First-principles data

[PBEsol] LaZrC4 (space group C2/m): average of the 10 shortest interatomic distances from the La site = 2.734 Å
[r2SCAN] MgZnSiO4 (space group C2/m), -1% uniaxial strain along [010]: me* = 0.38 m_0
[PBE+U] elpasolite Cs2NaBiF6 (space group Fm-3m, cubic): softest optical mode frequency at q = 0 (negative if unstable) = -43.18 cm^-1
[MACE-MPA-0 (machine-learned potential)] ordered TiSi0.625Ge0.375 (space group Pm, monoclinic): formation enthalpy = -0.6 eV atom⁻¹
[PET-OMat-S (machine-learned potential)] NaLiTe2 (space group P63/mmc): formation enthalpy = -0.7 eV atom⁻¹
[PET-OMAD-S+D3(BJ) (machine-learned potential)] ordered Ge0.5Si0.5O2 (space group Cmmm, orthorhombic), -2.4% axial strain in the [001] direction: E(ε) − E(0) = 8.058 meV atom⁻¹, stress along the uniaxial loading direction (positive for tension) = -12.86 GPa
[PBE0] Sr4GeBr4 (space group P-43m, cubic): calculated minimum vertical band gap = 1.275 eV
[GFN1-xTB (tight binding)] ordered In0.75Ga0.125Al0.125N (space group P3m1, trigonal): softest optical mode frequency at q = 0 (negative if unstable) = 60.93 cm^-1
[PET-OMat-S+D3(BJ) (machine-learned potential)] ScSn2BiO6 (space group Imm2, orthorhombic), -4.5% (001) biaxial strain: cell volume per atom = 15 Å3/atom
[LDA] Al2NP (space group P-6m2, hexagonal) (remark: without LO-TO splitting): ω_max(Γ) = 752 cm^-1
[PBE] MnPtAs (space group F-43m, cubic): softest optical mode frequency at q = 0 (negative if unstable) = 159.3 cm^-1
[SevenNet-0 (machine-learned potential)] Th2BiPTe2 (space group P-4m2, tetragonal): cell volume per atom = 29 Å3/atom
[rev-vdW-DF2] Sn3PbGe4Si4 (space group Cm, monoclinic): calculated band gap = 0.0 eV
[LDA] h-BN (remark: without LO-TO splitting): ω_max(Γ) = 1398 cm^-1; vs lab value: highest zone-centre phonon = 1367 cm⁻¹ (hexagonal, AA' stacking, infrared spectroscopy)
[PBEsol] HfSi5C6 (space group P3m1, trigonal): me* = 1.35 m_0
[rev-vdW-DF2] CuSnAl2S5 (space group P3m1, trigonal), at 2 GPa: cell parameter a = 3.551 Å, cell parameter along the c axis = 14.68 Å, theoretical density = 4.107 g/cm3, mean distance to the closest neighbouring atom = 2.436 Å, shortest Al nearest-neighbour distance = 2.328 Å, longest Al–neighbour distance in the first coordination sphere = 2.597 Å
[HSE06] Ba2SnMnO6 (space group P4/mmm, tetragonal) (remark: not the ground state): net magnetic moment μ = 0.3 μB per atom
[LDA] rock salt RbF (remark: doubtful: it includes the strain energy of another functional's geometry): relative total energy (Pm-3m phase taken as zero) = -55.97 meV atom⁻¹
[HSE06+D3(BJ)] GaAl2BN4 (space group P-6m2): calculated minimum vertical band gap = 2.992 eV
[AM05] Li2FeCoO4 (space group P2/m, monoclinic) (remark: doubtful: it includes the strain energy of another functional's geometry): relative total energy (C2/m phase taken as zero) = 7.58 meV atom⁻¹
[r2SCAN] 9R-BaMnO3 (space group R-3m, rhombohedral) (remark: not the ground state): calculated band gap = 1.3 eV
[TPSS] Zr2InB (space group P63/mmc, hexagonal), at the lattice parameters of Zr2InC: D(E) averaged from about 0.2 eV below to about 0.2 eV above EF = 0.699 states/eV per atom
[PBEsol] Ca3Cd3Sb4 (space group P-42m, tetragonal), at 6 GPa: cell parameter a = 6.709 Å, cell parameter along the c axis = 6.533 Å, theoretical density = 5.334 g/cm3, mean distance to the closest neighbouring atom = 2.845 Å, average of the 4 shortest interatomic distances from the Ca site = 2.953 Å
[WC] PtNiSi (space group P63/mmc, hexagonal): density of states at the Fermi energy = 0.539 states/eV per atom
[PBEsol] NaBaZrBiO6 (space group P4/nmm, tetragonal) (remark: doubtful: it includes the strain energy of another functional's geometry): ΔE vs. F-43m order = -4.498 meV atom⁻¹
[PBE] GeYSbSe4, atomically thin sheet: mean distance to the closest neighbouring atom = 2.685 Å, out-of-plane distance between the outermost atoms = 10.28 Å, cell parameter a = 4.060 Å, b-axis length = 7.180 Å, average of the 6 shortest interatomic distances from the Y site = 2.895 Å
[r2SCAN] 2H-SnS2 (space group P-3m1) (remark: doubtful: it includes the strain energy of another functional's geometry): relative total energy (P63mc phase taken as zero) = 0.49 meV atom⁻¹
[HSEsol] gamma-NaFeO2: net magnetic moment μ = 0.0 μB per atom; vs lab value: NaFeO2 (R-3m): saturation moment per atom = 1.25 μB (in a saturating field, pulsed-field magnetization to 25 T)
[PBEsol] Cr3GaO (space group Pm-3m, cubic) (remark: without LO-TO splitting): ω_max(Γ) = 509 cm^-1
[PBE] ordered Hf0.5Ti0.5O2 (space group I-4m2, tetragonal), +2% axial strain in the [001] direction: E(ε) − E(0) = 2.043 meV atom⁻¹, stress along the uniaxial loading direction (positive for tension) = 2.464 GPa
[r2SCAN] MoReS4 (space group P-6m2, hexagonal): D(E) averaged from about 0.2 eV below to about 0.2 eV above EF = 0.398 states/eV per atom, degree of spin polarisation around EF = 60.84 %, maximum local spin moment = 0.756 μ_B
[PBEsol] CuFe5Se6 (space group P-3m1, trigonal), -1% axial strain in the [11-20] direction: D(E) averaged from about 0.4 eV below to about 0.4 eV above EF = 0.956 states/eV per atom, degree of spin polarisation around EF = -17.29 %, maximum local spin moment = 2.140 μ_B, E(ε) − E(0) = 0.480 meV atom⁻¹, stress along the uniaxial loading direction (positive for tension) = -1.152 GPa